DFT results

1. Pt2PdAl [P4/mbm], Zn substituting for Al, 1 in 8: DFT-PBEsol density of states within about 0.4 eV of the Fermi level 0.579 states/eV per atom
2. Mn3PtNi4 [Cmmm, no. 65], Ag atom occupying a Pt lattice site, sublattice concentration 1/4: vdW-DF-C09 density of states within about 0.4 eV of the Fermi level 0.993 states/eV per atom, spin polarisation near the Fermi level 21.71 %, net spin moment of the cell 51.02 μB, largest spin moment on one atom 3.563 μB
3. VHf2TaC4 [R-3m, no. 166], Nb atom occupying a Hf lattice site, sublattice concentration 1/8: HSE12 density of states within about 0.4 eV of the Fermi level 0.250 states/eV per atom
4. InAu5Sb2 [P21/m, no. 11]: DFT-PBEsol density of states within about 0.4 eV of the Fermi level 0.350 states/eV per atom
5. NiSi2 [Fm-3m], Pb substituting for Ni, 1 in 16: DFT-PBEsol density of states within about 0.4 eV of the Fermi level 0.375 states/eV per atom
6. Ag7In6 [R-3m, no. 166], neutral In monovacancy (8-fold site), supercell of 26 atoms: DFT-PBEsol density of states within about 0.4 eV of the Fermi level 0.348 states/eV per atom
7. Ru2Co [P-3m1, no. 164], Fe atom occupying a Ru lattice site, sublattice concentration 1/18: hybrid DFT (HSE06) density of states within about 0.4 eV of the Fermi level 0.530 states/eV per atom, spin polarisation near the Fermi level 2.04 %, largest spin moment on one atom 3.481 μB
8. SrCaBi6 [P4/mmm], Y substituting for Sr, 1 in 4: DFT-PBEsol (remark: doubtful) density of states within about 0.4 eV of the Fermi level 0.539 states/eV per atom
9. ZrRhCuSi2 [I-4m2, no. 119]: HISS density of states within about 0.4 eV of the Fermi level 0.338 states/eV per atom
10. Ta3In [Pm-3n, no. 223], Ag atom occupying an In lattice site, sublattice concentration 1/8: rev-vdW-DF2 density of states within about 0.4 eV of the Fermi level 1.209 states/eV per atom
11. SrPd2In [P63/mmc], neutral Ar interstitial, 32-atom cell: hybrid DFT (HSE06) density of states within about 0.4 eV of the Fermi level 0.371 states/eV per atom
12. Ba5Ag3 [P63/mcm, no. 193], Ca atom occupying a Ba lattice site (14-fold site), sublattice concentration 1/20: DFT-PBEsol density of states within about 0.4 eV of the Fermi level 0.963 states/eV per atom
13. Ba2YPd3Sb4 [C222, no. 21], Pb atom occupying a Sb lattice site (site 2 of 3), sublattice concentration 1/12: HSE03 density of states within about 0.4 eV of the Fermi level 0.349 states/eV per atom
14. Y3WO7 [C2221, no. 20], N atom occupying an O lattice site (site 2 of 5), sublattice concentration 1/28: hybrid DFT (HSE06) density of states within about 0.4 eV of the Fermi level 0.164 states/eV per atom
15. HfCrCo [Amm2, no. 38], neutral Cr monovacancy (next to 2 Co, 4 Cr and 6 Hf), supercell of 36 atoms: hybrid DFT (HSE06) density of states within about 0.4 eV of the Fermi level 0.605 states/eV per atom
16. Mg2Au9Zn [P4/mmm, no. 123], Ga atom occupying an Au lattice site (site 1 of 4), sublattice concentration 1/18: DFT (r2SCAN) (remark: doubtful) density of states within about 0.4 eV of the Fermi level 0.289 states/eV per atom
17. ordered Zr0.5Ti0.5Te2 [P2/m, no. 10], Ge atom occupying a Te lattice site (next to 1 Ti and 2 Zr), sublattice concentration 1/16: DFT (r2SCAN) density of states within about 0.4 eV of the Fermi level 0.384 states/eV per atom
18. Ni2AuIn [Fm-3m, no. 225]: DFT-PBEsol density of states within about 0.4 eV of the Fermi level 0.625 states/eV per atom
19. CoPtPdCu [P4mm], Ni substituting for Co, 1 in 8: SOGGA11 density of states within about 0.4 eV of the Fermi level 0.995 states/eV per atom, spin polarisation near the Fermi level -47.93 %, largest spin moment on one atom 1.972 μB
20. MgY2ScC [P4/mmm, no. 123], Hf atom occupying a Sc lattice site, sublattice concentration 1/6: DFT (r2SCAN) density of states within about 0.4 eV of the Fermi level 0.774 states/eV per atom
21. GdB4 [P4/mbm, no. 127]: GAM density of states within about 0.4 eV of the Fermi level 0.311 states/eV per atom, spin polarisation near the Fermi level -61.46 %, largest spin moment on one atom 6.696 μB [experimental value: ordered moment 7.14 μB (for Gd, give or take 0.17, at 2.2 K, by spherical neutron polarimetry, on a single crystal)]
22. Cr2Ru [Fd-3m, no. 227], neutral Cr monovacancy, supercell of 24 atoms: DFT-PBEsol density of states within about 0.4 eV of the Fermi level 0.951 states/eV per atom
23. Y5Ir2Sb [Fmmm, no. 69], neutral Ir-on-Sb antisite, supercell of 32 atoms: DFT (r2SCAN) density of states within about 0.4 eV of the Fermi level 0.802 states/eV per atom
24. TiNi4Al5 [P4/mmm]: DFT (r2SCAN) density of states within about 0.4 eV of the Fermi level 0.490 states/eV per atom